ZnPb3S3Se (R3m) by r²SCAN (remark: doubtful: the cell's symmetry or starting geometry may have kept it from a lower structure) -> V/N 24.4 A^3/atom
Pb2O3 (P2_1/c) by GGA-PBEsol -> V/N 15.4 A^3/atom; vs measured: volume = 15.28 Å³/atom (diffraction)
Ag2ZnTiS2Te2 (Fmm2) by HSE06 -> V/N 26.2 A^3/atom
CuAuSn (I4mm) by optB88-vdW -> V/N 19.1 A^3/atom
Al5As4Sb (I-4), -0.8% uniaxial strain along [001] by GFN1-xTB (tight binding) -> V/N 22.3 A^3/atom
Ca2Ni3Sn (R-3m) by SevenNet-l3i5 (machine-learned potential) -> V/N 17.9 A^3/atom
FrYTe2 (P6_3/mmc) by HSE06 -> V/N 40.4 A^3/atom
ZnGa2GeN4 (I-42m) by GGA-PBEsol -> V/N 11.3 A^3/atom
ScNbO4 (I4_1/a) by GGA-PBEsol -> V/N 10.7 A^3/atom
NiAs-type NbS (P63/mmc) by GGA-PBEsol -> V/N 15.1 A^3/atom; vs measured: volume = 15.42 Å³/atom (diffraction)
ordered In0.6Ga0.4P0.4Sb0.6 (C2) by PET-MAD-S 1.6 (machine-learned potential) -> V/N 28.5 A^3/atom
BaPt4Zn (F-43m) by HSE12s+SOC -> V/N 18.9 A^3/atom